With PBEsol, we obtain for rock-salt SnTe in Fm-3m (+1.5% uniaxial strain along [111]) an atomic volume of 31 Å^3/atom. When unstrained SnTe (Fm-3m) is measured, the volume is 31.11 Å³/atom (diffraction).